First-principles data

CdSiN2 in R3m by HSE06 hybrid DFT -> theoretical minimum vertical band gap 0.564 eV
orthorhombic SnWO4, (010) in-plane biaxial strain of +2.4%, no out-of-plane cell relaxation by r2SCAN meta-GGA -> theoretical minimum vertical band gap 1.786 eV; vs experiment: unstrained SnWO4 (β, P213): optical gap = 2.91 eV (powder, microcubes)
CdI2, sheet by WC -> theoretical minimum vertical band gap 2.661 eV
CuI, nanosheet by SCAN -> theoretical minimum vertical band gap 2.514 eV
Zn3PbSe2Te2 in Cm, (010) biaxial strain, ε = -2.4% by HSE06@PBE -> theoretical minimum vertical band gap 1.992 eV
Zn3MgO4 in Pm, +2.25% shear, axes [001] and [100] by GW (G0W0@PBE) -> theoretical minimum vertical band gap 2.804 eV; vs experiment: Mg0.25Zn0.75O (alloy, wurtzite, P63mc): band gap = 3.8 eV (film, 300 K, optical absorption)
NaSb2NbO6 in P4mm by HSE06@PBE -> theoretical minimum vertical band gap 2.300 eV
tetragonal BaTiO3 in P4mm, -1.5% biaxial strain in the (100) plane by DFT (PBEsol) -> theoretical minimum vertical band gap 2.061 eV; vs experiment: unstrained BaTiO3 (tetragonal, P4mm): smallest direct gap = 3.13 eV (single crystal, 298 K, from k^2 extrapolation, optical absorption edge)
MgHfO3 in P4mm by PBE+U -> theoretical minimum vertical band gap 2.375 eV
wurtzite AlP in P63mc by DFT (PBE) -> theoretical minimum vertical band gap 2.347 eV; vs experiment: AlP (F-43m): smallest direct gap = 3.6 eV (298 K, at zone centre)
anatase HfO2 by PBE0@PBE -> theoretical minimum vertical band gap 7.240 eV; vs experiment: HfO2 (phase not stated): smallest direct gap = 5.9 eV
FeOCl-type ZrNBr by DFT-LDA -> theoretical minimum vertical band gap 1.713 eV